Compound  Space group  Theory  Remark  Energy of formation [eV per atom]  lab value
cubic potassium fluoride  Fm3̄m  RPBE  -  -2.63  formation enthalpy = -569 kJ/mol, or -2.95 eV/atom (298 K)
chalcopyrite AgInSe2  I-42d  vdW-DF3-opt2  -  -0.35  formation enthalpy = -241.8 kJ/mol
tetragonal dinickel boride  I4/mcm  r2SCANh  -  -0.26  formation enthalpy = -63.8 kJ/mol (tetragonal, 298 K)
LuNiSi3  Cmmm  BEEF-vdW  -  -0.59  -
B3 beryllium sulphide  -  PET-OMat (a learned potential that was trained on PBE), at its own relaxed structure and not DFT's  -  -1.07  formation enthalpy = -55.8 kcal/mol (298 K)
orthorhombic strontium bismuth niobate  Cmc2₁  optB86b-vdW  -  -2.47  -
tetragonal zirconium oxide  -  PBE+D3  -  -3.46  ZrO2 (monoclinic, P21/c): formation enthalpy = -1094.3 kJ/mol (298 K)
orthorhombic OsB2  Pmmn  hybrid DFT (HSE06)  -  -0.27  -
BiVO2(SeO3)2  P21/c  HSE06, corrected for spin-orbit coupling  it relaxed far from the starting structure  -1.26  -
tetragonal Hf₃Ge₂  P4/mbm  OFR2  -  -0.72  -
defect chalcopyrite zinc gallium selenide  -  r2SCAN-L  -  -0.72  -
AlTa₄C₃ MAX phase  -  vdW-DF-cx  -  -0.66  -
orthorhombic AgCs₂F₄  Cmce  rev-vdW-DF2  -  -2.21  -
cubic cesium silver bismuth chloride  -  DFT-PBE  -  -1.38  -
cubic potassium niobium oxide  Pm3̄m  optB88-vdW  -  -2.82  KNbO3 (orthorhombic perovskite, Amm2): formation enthalpy = -1336 kJ/mol, or -2.769 eV/atom (powder, 298 K, oxide melt solution calorimetry with thermochemical cycle)
rhombohedral PtTe  R3̄m  revPBE+D3  -  -0.28  -